Computed values

Crystal & Symmetry & Case & Theory & Remark & Result & observed \\
\hline
ordered GaTe$_{0.5}$Se$_{0.5}$ & P3m1, No. 156 & - & MACE-MPA-0+D3(BJ) (machine-learned potential) & without LO-TO splitting & highest zone-center phonon frequency 272 cm-1 & - \\
TaNbAsP & Imm2, No. 44 & -3.6% equibiaxial strain in (010) & PET-OMAD-S (machine-learned potential) & - & volume 15.7 Å³/atom & - \\
1T-TiSSe & - & - & optB88-vdW & - & elastic constant C13 13.17 GPa; elastic constant C33 43.79 GPa; elastic constant C44 12.21 GPa & - \\
rhodochrosite (MnCO3) & R-3c & - & DFT (PBE) & without LO-TO splitting & highest zone-center phonon frequency 1366 cm-1 & highest zone-centre phonon = 1414 cm⁻¹ (single crystal, Raman) \\
KCoSbO4 & R-3 & - & PBE+U & - & lattice constant a 5.301 Å; lattice constant c 29.93 Å & - \\
GeSSe & - & freestanding sheet, +2.4% in-plane uniaxial strain perpendicular to the shortest lattice vector & DFT (PBE) & without LO-TO splitting & highest zone-center phonon frequency 346 cm-1 & - \\
GdLaCo$_{10}$ & Pmmm, No. 47 & - & PBE+U & - & net magnetic moment 0.59 μB/atom & - \\
Nb5S8 & - & sheet & r2SCAN meta-GGA & - & work function 6.13 eV & - \\
defect chalcopyrite ZnGa$_2$Se$_4$ & - & +1% equibiaxial strain in (001) & DFT (PBEsol) & - & strain normal to the (001) plane -0.984 % & - \\
Zn2SeS & P3m1 & +2% uniaxial strain along [11-20], other dimensions held & HSE06 hybrid DFT & - & theoretical band gap 2.61 eV & - \\
ordered GaTe$_{0.25}$Se$_{0.75}$ & P3m1, No. 156 & (0001) plane strained biaxially by +1%, remaining dimensions unchanged & GW (G0W0 from PBE) & - & theoretical smallest direct gap 0.946 eV & - \\
CdHgZnS$_3$ & P3m1, No. 156 & +1% equibiaxial strain in (0001) & Stillinger-Weber (force field) & without LO-TO splitting & highest zone-center phonon frequency 439 cm-1 & - \\
strontiofluorite (SrF$_2$) & - & -2.25% equibiaxial strain in (001) & PET-OMat-S+D3(BJ) (machine-learned potential) & - & energy relative to the unstrained cell 7.031 meV/atom; mean in-plane stress, positive in tension -3.124 GPa & - \\
Ba$_2$ZnBi$_2$ & Ibam, No. 72 & +3% equibiaxial strain in (010) & HSE06@PBE & doubtful: the step to a band edge, which was taken from another method's bands, may not hold here & theoretical band gap 0.44 eV & - \\
MnPtGa & F-43m & on the lattice of MnPtSb & r2SCAN meta-GGA & - & density of states within about 0.2 eV of the Fermi level 0.622 states/eV per atom; mean Fermi velocity 5.701 10⁵ m/s; spin polarisation near the Fermi level -34.35 %; largest spin moment on one atom 4.241 μB & - \\
Al$_2$TaSbO$_8$ & Cm, No. 8 & - & r2SCAN+rVV10 & doubtful: it includes the strain energy of another functional's geometry & formation energy -2.74 eV/atom & - \\
K$_3$CrV$_2$O$_8$ & P$\bar{3}$m1, No. 164 & - & PBE+U & - & largest spin moment on one atom 2.870 μB & - \\
CoNi$_3$B$_2$ & Fmm2, No. 42 & -1.5% axial strain in the [001] direction & DFT (PBE) & - & density of states within about 0.2 eV of the Fermi level 0.705 states/eV per atom; spin polarisation near the Fermi level -15.28 %; largest spin moment on one atom 0.709 μB; energy relative to the unstrained cell 2.132 meV/atom; uniaxial stress, positive in tension -5.447 GPa & - \\
Ga2BiBr & P-6m2 & on the lattice of Ga2BiI & optB88-vdW & - & density of states within about 0.2 eV of the Fermi level 0.270 states/eV per atom & - \\
ZnLa$_2$P$_2$Te & P$\bar{6}$m2, No. 187 & -0.75% equibiaxial strain in (0001) & DFT (PBE) & - & lowest optical phonon at the zone centre (negative if imaginary) 36.26 cm⁻¹ & - \\
ordered MgS$_{0.5}$Se$_{0.5}$ & P$\bar{4}$m2, No. 115 & - & PBE0@PBE & - & theoretical band gap 4.49 eV & - \\
ferroelectric orthorhombic ZrO$_2$ & - & (100) plane strained biaxially by +3%, remaining dimensions unchanged & PET-MAD-S 1.6+D3(BJ) (machine-learned potential) & - & energy relative to the unstrained cell 30.92 meV/atom; mean in-plane stress, positive in tension 14.14 GPa & - \\
RbSr3AsSe2 & P4/mmm & -2% biaxial strain in the (001) plane & r2SCAN meta-GGA & - & density of states within about 0.2 eV of the Fermi level 0.180 states/eV per atom; energy relative to the unstrained cell 7.524 meV/atom; mean in-plane stress, positive in tension -1.654 GPa & - \\
Ni$_3$Cu$_3$Sn$_2$ & Pm, No. 6 & - & DFT (PBEsol) & doubtful: it includes the strain energy of another functional's geometry & formation energy -0.12 eV/atom & - \\